DFT results

Compound & Space group & System & Theory & Remark & Result & measured \\
\hline
Nb2CuSn & P4/mmm & - & SevenNet-l3i5 (machine-learned potential) & - & bulk modulus 143 GPa & - \\
rhombohedral Li$_{2}$MgHgN$_{2}$ & R3m & - & optB88-vdW & - & volume 12.2 Å³ per atom & - \\
rhombohedral Cu$_{4}$SnAs$_{10}$ & R3m & - & GGA-PBEsol & - & lowest optical phonon at the zone centre (negative if imaginary) 38.39 cm⁻¹ & - \\
tetragonal HfPd$_{2}$Mn & I4/mmm & - & LDA (VWN) & - & density of states within about 0.2 eV of the Fermi level 0.794 states/eV per atom; mean Fermi velocity 3.685 10⁵ m/s; spin polarisation near the Fermi level -54.23 %; largest spin moment on one atom 3.439 μB & - \\
cubic TiNbMoCu & F-43m & +1% biaxial strain in the (001) plane & PET-MAD-S 1.6 (machine-learned potential) & - & lowest optical phonon at the zone centre (negative if imaginary) 165.5 cm⁻¹ & - \\
hexagonal ScTeH & P-6m2 & - & GGA-PBEsol & - & elastic constant C13 48.56 GPa; elastic constant C33 169.0 GPa; elastic constant C44 76.83 GPa; Poisson's ratio (Hill average) 0.198; longitudinal speed of sound in a polycrystal 5.344 km/s; transverse speed of sound in a polycrystal 3.281 km/s & - \\
YNiGa2 & R-3m & - & r²SCAN & - & resistivity times mean free path, ρλ (in the basal plane) 10.62 10⁻¹⁶ Ω m²; resistivity times mean free path, ρλ (along c) 30.41 10⁻¹⁶ Ω m² & - \\
tetragonal MnAlSn & I4mm & - & MACE-MPA-0 (machine-learned potential) & without LO-TO splitting & highest zone-center phonon 262 cm⁻¹ & - \\
tetragonal Y$_{2}$GaAlN$_{4}$ & I-4 & - & SCAN & doubtful & electron effective mass 0.70 electron masses & - \\
orthorhombic Cu$_{3}$Al & Imm2 & - & GGA-PBEsol & - & density 7.499 g/cm³; mean distance to the nearest neighbour 2.518 Å; lattice constant a 2.734 Å; lattice constant b 8.271 Å; lattice constant c 4.263 Å; mean distance from the Cu site to its 12 nearest neighbours 2.580 Å & - \\
cubic ScAgCuIn & F-43m & -2% biaxial strain in the (001) plane & r²SCAN & - & volume 17.5 Å³ per atom & - \\
cubic Mg$_{4}$TiSiO$_{8}$ & F-43m & - & r²SCAN & - & density 3.599 g/cm³; mean distance to the nearest neighbour 1.831 Å; lattice constant a 8.222 Å; mean distance from Si to its 4 nearest neighbours 1.682 Å; mean distance from Ti to its 4 nearest neighbours 1.825 Å & - \\
tetragonal Sc$_{2}$CuAg & P4/mmm & - & GGA-PBEsol & - & formation energy -0.28 eV per atom & - \\
orthorhombic Ag$_{2}$GeTe$_{3}$ & Imm2 & - & r²SCAN & - & density of states within about 0.2 eV of the Fermi level 0.176 states/eV per atom & - \\
hexagonal Sr$_{2}$Zn$_{2}$GeSn & P-6m2 & - & PBEsol+D3(BJ) & - & density of states within about 0.2 eV of the Fermi level 0.282 states/eV per atom & - \\
Cu3SbS4 & P-43m & - & HSE06 & - & formation energy -0.32 eV per atom & Cu3SbS4 (I-42m): formation enthalpy = -248 kJ/mol (powder, 298 K, EMF) \\
orthorhombic Hf$_{2}$ZrN & Cmmm & +2.4% uniaxial strain along [010] & HSE06 & without LO-TO splitting & highest zone-center phonon 625 cm⁻¹ & - \\
trigonal GeSi$_{3}$ & P3m1 & -1.2% biaxial strain in the (0001) plane & LAK & - & volume 20.8 Å³ per atom & - \\
D022 VAl$_{3}$ & - & - & r2SCAN-L & - & volume 14.3 Å³ per atom & - \\
rhombohedral Pt$_{3}$Cu$_{2}$ & R-3m & at 8 GPa & MEAM (force field) & - & volume 13.6 Å³ per atom & - \\
NbMoGe2 & Imm2 & - & PET-OMat-S (machine-learned potential) & - & volume 17.2 Å³ per atom & - \\
K2ThI6 & P-31m & - & r2SCAN+D3(BJ) & - & lattice constant a 8.451 Å; lattice constant c 7.076 Å; density 4.066 g/cm³; mean distance to the nearest neighbour 3.175 Å; mean distance from I to its 3 nearest neighbours 3.352 Å & - \\
monoclinic Ag$_{2}$Al$_{2}$SSe$_{3}$ & C2 & - & LDA & doubtful: it includes the strain energy of another functional's geometry & formation energy -0.61 eV per atom & - \\
orthorhombic CaGa$_{2}$O$_{4}$ & Cmcm & on the lattice of CaIn2O4 & HSE06 & - & theoretical smallest direct gap 2.850 eV & - \\